Calculated properties

formula	symmetry	case	functional	remark	result	measured
CaCr2P2O10	Fddd	-	r2SCAN	-	highest spin moment of any atom 2.400 μ_B	-
cubic Sr2NiWO6	Fm-3m	-	r2SCAN	doubtful	reciprocal of the direction-averaged inverse hole effective mass 0.684 mₑ	-
wurtzite SnC	P63mc	-	PBE	-	heat of formation 0.74 eV per atom	-
YSc2InAs4	I4/mmm	-	PBEsol	-	theoretical density 5.637 g/cm3; mean NN distance 2.791 Å; a 5.585 Å; c lattice constant 11.21 Å; mean bond length between the As site and its 6 nearest neighbours 2.796 Å	-
AgIn2	C2/m	-	PBE	-	electronic density of states near the Fermi level (within about 0.2 eV) 0.312 states/eV per atom; mean carrier speed at the Fermi energy 10.56 10⁵ m/s	-
α-quartz germania	P3_221	-	rigid-ion Morse (force field)	-	cell volume per atom 16.6 A^3/atom	volume = 13.54 Å³/atom (298 K, diffraction)
PtSi	F-43m	-	LDA	-	electronic density of states near the Fermi level (within about 0.2 eV) 0.411 states/eV per atom; mean carrier speed at the Fermi energy 9.457 10⁵ m/s	-
AuCu3Sn4	P2/m	-	vdW-DF-cx	-	heat of formation 0.00 eV per atom	-
W3MoSe8	Pmm2	+1.5% (010) biaxial strain, out-of-plane dimension fixed	vdW-DF-cx	-	calculated minimum direct band gap 1.148 eV	-
MgCd2S3	P6_3mc	(10-10) in-plane biaxial strain of +2%	r2SCAN	-	reciprocal of the direction-averaged inverse hole effective mass 0.505 mₑ	-
MgGeO3	C2/m	-	MACE-MPA-0 (machine-learned potential)	-	Voigt–Reuss–Hill shear modulus 67.98 GPa; VRH Young's modulus 171.6 GPa; ν_H 0.262; longitudinal sound velocity v_l (polycrystalline) 7.046 km s⁻¹; shear sound speed (polycrystalline) 4.001 km s⁻¹; elastic Debye temperature θ_D 589.6 K	MgGeO3 (ilmenite structure, R-3): longitudinal speed of sound = 7.97 km/s (polycrystal), transverse speed of sound = 4.21 km/s (polycrystal)
MgZnAl4O8	F-43m	-	PBE	-	electron effective mass 0.35 mₑ	-
In2AlGaO6	R3	-	PBEsol	-	a 5.232 Å; c lattice constant 13.75 Å; theoretical density 6.454 g/cm3; mean NN distance 1.976 Å; shortest bond length from Ga to its first coordination sphere 1.972 Å; largest Ga–ligand distance in the first coordination shell 2.093 Å	-
CaSe2	I4/mmm	uniaxially strained by +3% along [001]	GW (G0W0@PBE)	-	calculated E_gap 1.12 eV	-
LiGaO2	Pna21	+0.5% biaxial strain in the (010) plane	PBE	-	cell volume per atom 11.2 A^3/atom	unstrained LiGaO2 (Pna21): volume = 10.75 Å³/atom (diffraction)
cobalt monosilicide (CoSi)	Pmmn	-	TPSS	-	calculated E_gap 0.00 eV	-
sodium (Na)	I4/mmm	-	WC	-	elastic modulus C13 7.70 GPa; elastic modulus C33 12.65 GPa; elastic modulus C44 6.69 GPa; ν_H 0.308	Na (bcc, Im-3m): Poisson's ratio = 0.342
AgAl7	Pmmm	-	LDA	-	electronic density of states near the Fermi level (within about 0.2 eV) 0.407 states/eV per atom	-
Li2SeO	P6_3mc	at the lattice parameters of Li2SO	WC	-	electronic density of states near the Fermi level (within about 0.2 eV) 0.225 states/eV per atom	-
In2GaYN4	Pm	-	TASK	-	electron effective mass 0.17 mₑ	-
Ti2GaAl	Cmmm	-	PBE	-	heat of formation -0.45 eV per atom	-
K3Mo2O7I	P6_3/mmc	-	PBEsol	-	lowest zone-centre optic mode frequency (negative when imaginary) 14.65 1/cm; mean electronic dielectric constant ε_∞ 3.147; directionally averaged long-wavelength refractive index 1.774; birefringence Δn (n_e − n_o) 0.015	-
CdCrNiO4	Cmcm	-	r2SCAN	-	magnetization M 0.57 μB per atom	-
Ga2TiO5	C2/c	uniaxially strained by +1.6% along [010]	PBE	-	cell volume per atom 10.6 A^3/atom	-
Pt2Si	I4/mmm	-	PET-OMAD-S (machine-learned potential)	doubtful	lowest zone-centre optic mode frequency (negative when imaginary) 161.7 1/cm	-
B2 NiGa	Pm-3m	-	PET-OMat-S (machine-learned potential)	-	cell volume per atom 12.4 A^3/atom	volume = 12.02 Å³/atom (diffraction)
beta-molybdenum disilicide	P6_222	+3% (0001) biaxial strain, out-of-plane dimension fixed	PBE	without LO-TO splitting	highest-frequency Γ mode without LO–TO splitting 385 1/cm	unstrained MoSi2 (I4/mmm): highest zone-centre phonon = 440 cm⁻¹ (Raman scattering)
LiScCo4Se8	F-43m	-	PET-OMat-S (machine-learned potential)	without LO-TO splitting	highest-frequency Γ mode without LO–TO splitting 282 1/cm	-
SbGaAs2	R3m	-	r2SCAN+rVV10	-	cell volume per atom 28.8 A^3/atom	-
Be2ZnH6	C222	-	PBEsol	doubtful	electron effective mass 0.49 mₑ	-
Hf2ZrS3Se3	-	ultrathin sheet	PBEsol	-	EA 5.36 eV	-
cubic perovskite lead hafnate	-	-	HSEsol	-	calculated E_gap 3.42 eV	PbHfO3 (perovskite, Pbam): band gap = 3.4 eV (optical measurement)